Computed values

Formula; Space group; Case; experiment; Theory; Volume [Å^3/atom]
Pb4SSeTe2; R3m, rhombohedral; -; -; r2SCAN; 31.3
Cu2ZnSnSe2S2; P-421m; 2 + 2 superlattice; -; PBEsol; 21.0
Rb2I2Br3Cl; R3m, rhombohedral; -; -; PET-MAD-S 1.6 (machine-learned potential); 37.2
Cd2Ni3Si; R-3m, rhombohedral; -; -; PBEsol; 13.3
Cu2HgSnSe2Te2; Fmm2, orthorhombic; -; -; PET-OMAD-S (machine-learned potential); 26.8
Zn3STe2; C222, orthorhombic; -; -; HSE06; 23.3
rhombohedral KNbO3; R3m; -0.75% uniaxial strain along [1-100]; unstrained KNbO3 (P4mm): volume = 12.98 Å³/atom (diffraction); r2SCAN; 13.0
SrRhGe3; I4mm, tetragonal; P = 5 GPa; -; LDA; 18.4
Na3F2Cl; P-3m1, trigonal; -; -; HSE06; 15.6
Y2C electride; -; ε_biax = +0.8% in the (0001) plane; unstrained Y2C (R-3m): volume = 22.71 Å³/atom (diffraction); optB88-vdW; 23.0
InGaAl2N3As; Pm, monoclinic; -; -; OFR2; 14.3
Ru2AuAl3; Cmmm, orthorhombic; -; -; SevenNet-l3i5 (machine-learned potential); 14.4
Ba2BN2Cl; R-3m, rhombohedral; -; -; PBEsol; 23.5
GeSiCSn; Cc; -; -; HISS; 17.4
AuAlSiSe4; I-4, tetragonal; -; -; PBEsol; 23.3
LaFe2C2; I4/mmm, tetragonal; ε_biax = +4.5% in the (001) plane; -; PBEsol; 12.5
Ta3W2Ru; P4/mmm, tetragonal; -; -; vdW-DF-C09; 16.3
Ca2V2O7; P-1; +2% biaxial strain in the (001) plane; -; SevenNet-l3i5 (machine-learned potential); 14.1
Nb2Ta; C2/m; -; -; PBEsol; 17.6
Ba2ZrPdO6; Fm-3m, cubic; -; -; rSCAN; 13.7
HfAu; P4/nmm, tetragonal; -; -; PET-OMat-S (machine-learned potential); 19.6
WTaS3Se; P3m1; -; -; LDA; 18.0
CaMg2WO6; R3, rhombohedral; -; -; vdW-DF2; 12.2
TiRhPt; Imm2, orthorhombic; -; -; PBEsol; 14.6